r²SCAN run on CdSn4SeTe4 (I4mm, no. 107) finished: density of states within about 0.2 eV of the Fermi energy = 0.090 states/eV per atom
HSE06 run on SrIrCuZn (R3m, no. 160), -1.5% strain along the [1-100] axis, no transverse cell relaxation finished: density of states within about 0.2 eV of the Fermi energy = 0.339 states/eV per atom, mean carrier speed at the Fermi energy = 6.119 10⁵ m/s, strain energy = 2.466 meV atom⁻¹, σ (uniaxial, tension positive) = -2.405 GPa
PBEsol run on TaMo3 (Immm, no. 71), under +4.5% shear between [010] and [001] finished: density of states within about 0.2 eV of the Fermi energy = 0.479 states/eV per atom, mean carrier speed at the Fermi energy = 7.306 10⁵ m/s, strain energy = 14.99 meV atom⁻¹, shear stress τ = 6.771 GPa
r²SCAN run on VAu4 (I4/m) (remark: not the ground state) finished: density of states within about 0.2 eV of the Fermi energy = 0.585 states/eV per atom, spin polarisation near the Fermi level = 49.86 %, maximum atom-resolved spin moment = 2.233 μ_B; vs experiment: ordered moment 1 μB (for V, pulsed-field magnetization)
LDA run on VMoN (P31m) finished: density of states within about 0.2 eV of the Fermi energy = 0.798 states/eV per atom
rev-vdW-DF2 run on TlAs (P4/nmm, no. 129) (remark: doubtful) finished: density of states within about 0.2 eV of the Fermi energy = 0.409 states/eV per atom
WC run on Ta4CN3 (Cmm2, no. 35) finished: density of states within about 0.2 eV of the Fermi energy = 0.411 states/eV per atom
LDA run on Ta2MoZn (P4/mmm, no. 123) finished: density of states within about 0.2 eV of the Fermi energy = 0.408 states/eV per atom
r²SCAN run on V2GaC MAX phase, +3% (0001) biaxial strain finished: density of states within about 0.2 eV of the Fermi energy = 0.590 states/eV per atom, strain energy = 20.55 meV atom⁻¹, mean in-plane stress σ∥ (positive = tensile) = 8.864 GPa
HSE06 run on MnRh2 (C2/m, no. 12) (remark: not the ground state) finished: density of states within about 0.2 eV of the Fermi energy = 0.618 states/eV per atom, spin polarisation near the Fermi level = 17.10 %, maximum atom-resolved spin moment = 4.285 μ_B
PBEsol run on SrIrRhS6 (P312, no. 149) finished: density of states within about 0.2 eV of the Fermi energy = 0.457 states/eV per atom, Voigt–Reuss–Hill shear modulus = 17.51 GPa, Young's modulus (Voigt–Reuss–Hill average) = 48.73 GPa, C11 = 149.0 GPa, C12 = 100.1 GPa, C13 = 62.49 GPa
HSE06 run on MoRh2Al (P4/mmm, no. 123) (remark: doubtful: the average over energy may be far from the value at the Fermi level itself, and can even change the other way) finished: density of states within about 0.2 eV of the Fermi energy = 0.219 states/eV per atom, mean carrier speed at the Fermi energy = 8.369 10⁵ m/s
r2SCAN+rVV10 run on NbRh2Al (Fm-3m, no. 225) finished: density of states within about 0.2 eV of the Fermi energy = 1.211 states/eV per atom, mean carrier speed at the Fermi energy = 2.198 10⁵ m/s
rev-vdW-DF2+U run on LuCu4In (F-43m, no. 216) finished: density of states within about 0.2 eV of the Fermi energy = 0.112 states/eV per atom
BEEF-vdW run on RbSrMgIn (F-43m, no. 216) finished: density of states within about 0.2 eV of the Fermi energy = 1.015 states/eV per atom, mean carrier speed at the Fermi energy = 4.146 10⁵ m/s
MS-B86bl run on Sn2C (I-4m2, no. 119) finished: density of states within about 0.2 eV of the Fermi energy = 0.385 states/eV per atom
LDA run on Mo2N (dimolybdenum nitride) (P-31m, no. 162) (remark: doubtful) finished: density of states within about 0.2 eV of the Fermi energy = 0.601 states/eV per atom
PBEsol run on WV2S2Se4 (Cm, no. 8) finished: density of states within about 0.2 eV of the Fermi energy = 0.441 states/eV per atom, spin polarisation near the Fermi level = 2.91 %, maximum atom-resolved spin moment = 0.925 μ_B
optB86b-vdW run on ordered Sn0.5Ge1.5Pb3 (I-4m2, no. 119) finished: density of states within about 0.2 eV of the Fermi energy = 0.234 states/eV per atom
WC run on Ti2VPd (P42/mmc) finished: density of states within about 0.2 eV of the Fermi energy = 1.032 states/eV per atom
optB88-vdW run on PbGe7 (Pmm2, no. 25) finished: density of states within about 0.2 eV of the Fermi energy = 0.075 states/eV per atom
r²SCAN run on YRh2Sn (I4/mmm, no. 139) finished: density of states within about 0.2 eV of the Fermi energy = 0.370 states/eV per atom, mean carrier speed at the Fermi energy = 5.760 10⁵ m/s
r2SCAN+D3(BJ) run on Sc3Ru2Ga (P4/mmm, no. 123) finished: density of states within about 0.2 eV of the Fermi energy = 0.464 states/eV per atom
r2SCAN+rVV10 run on WRh3 (P63/mmc, no. 194) (remark: doubtful) finished: density of states within about 0.2 eV of the Fermi energy = 0.723 states/eV per atom